DFT results

hexagonal AcAu2 intermetallic (P6/mmm) / DFT (r2SCAN) / average volume per atom: 26.4 Å³ per atom
hexagonal Zr2N2Se (P6_3/mmc) / r2SCAN+rVV10 / average volume per atom: 15.2 Å³ per atom
cubic Cs2TlBi intermetallic (Fm-3m) / r2SCAN+rVV10 / average volume per atom: 45.0 Å³ per atom
LiCa2NF2 (Immm) / DFT (r2SCAN) / average volume per atom: 14.4 Å³ per atom
half-Heusler ScAuSn (F-43m) / DFT (r2SCAN) / average volume per atom: 22.5 Å³ per atom [expt.: volume 22.04 Å³/atom (diffraction)]
orthorhombic indium gallium sulfide InGaS3 (Cmc2_1) / r2SCAN+rVV10 / average volume per atom: 22.3 Å³ per atom
SrAs2 (I4/mmm) / r2SCAN+rVV10 / average volume per atom: 26.5 Å³ per atom
orthorhombic potassium niobium molybdenum oxide K3NbMoO7 (Cmc2_1) / DFT (r2SCAN) / average volume per atom: 14.4 Å³ per atom